Calculated properties

1. NbRh3 (space group Pm-3m): hybrid DFT (HSE06) volume 14.2 Å³/atom; vs experiment: volume = 14.43 Å³/atom (diffraction)
2. SnTi2O (space group Cmmm, No. 65): hybrid DFT (HSE06) formation energy -1.20 eV/atom